## CaPtAs (P-6m2, #187)
vdW-DF2 results
average DOS within approximately ±0.2 eV of the Fermi level: 0.520 states/eV per atom
directionally averaged bare plasma frequency: 4.467 eV
bare in-plane plasma frequency ω_p,ab: 4.952 eV
unscreened plasma frequency along c: 3.288 eV
direction-averaged resistivity scaling figure of merit (ρ_0λ): 15.29 10⁻¹⁶ Ω m²
(ρλ)_ab: 13.53 10⁻¹⁶ Ω m²

## Nb2SnS3Se3 (P3m1, #156)
LDA results
average DOS within approximately ±0.2 eV of the Fermi level: 0.497 states/eV per atom

## Cu2InGaW4O16 (C2, #5)
MACE-MPA-0 (machine-learned potential) results
G_H: 38.68 GPa
aggregate Young's modulus Y (VRH): 104.9 GPa
max. Γ phonon freq. (computed cell): 788.3 cm-1
mixing enthalpy with respect to C2/c CuInW2O8 and C2/c CuGaW2O8: 5.706 meV per atom
Hill-averaged Poisson ratio: 0.356
polycrystalline P-wave velocity: 4.769 km s⁻¹

## AgInSe2 (R-3m, #166), -0.75% biaxial strain in the (11-20) plane
TM results
average DOS within approximately ±0.2 eV of the Fermi level: 0.254 states/eV per atom
mean Fermi speed: 3.664 10⁵ m/s

## Ba3SeO6 (R-3, #148)
PBE0 results
theoretical band gap: 5.62 eV

## YSbO3 (R3m, #160)
PBEsol results
orientationally averaged electronic relative permittivity ε_r,∞: 4.039
static refractive index n(0) averaged over directions: 2.010
optical anisotropy Δn (n_e − n_o): -0.076

## Na2La2SeS3 (Cm, #8)
r2SCAN results
orientationally averaged electronic relative permittivity ε_r,∞: 4.896
static refractive index n(0) averaged over directions: 2.213

## titanite-type CaGe2O5 (C2/c, #15)
PET-OMat-S (machine-learned potential) results
mean atomic volume: 11.9 Å^3/atom
experimental value: CaGe2O5 (P1): volume = 11.28 Å³/atom (diffraction)

## alpha-Bi2O3
DD-RSH-CAM results
theoretical minimum direct energy gap: 4.038 eV
experimental value: Bi2O3 (β, tetragonal, P-421c): band gap = 2.58 eV

## Cd3HgTl4Cl4 (I-42m, #121), +2.4% biaxial strain in the (001) plane, other dimensions held
r2SCAN results
remark: without LO-TO splitting
maximum zone-center phonon frequency (no LO-TO splitting): 108 cm-1

## ScVO4 (Cmcm, #63)
GAM results
CBM effective mass: 1.16 mₑ

## LuNbS2O2 (C2, #5)
optB86b-vdW results
remark: doubtful: it includes the strain energy of another functional's geometry
ΔE_f: -2.27 eV/atom

## BiCuO2 (P6_3/mmc, #194)
evGW0@r²SCAN results
theoretical minimum direct energy gap: 2.007 eV

## Pb3MgSe4 (P4/mmm, #123)
r2SCAN results
wavenumber of the lowest-lying optical phonon at the Brillouin zone centre (negative if imaginary): -97.43 cm-1

## smithsonite (ZnCO3) (R-3c), -2% biaxial strain in the (11-20) plane
r2SCAN results
mean atomic volume: 9.1 Å^3/atom
experimental value: unstrained ZnCO3 (R-3c): volume = 9.39 Å³/atom (diffraction)

## Li2InGaSe4 (I-42m, #121)
r²SCANh results
theoretical band gap: 2.34 eV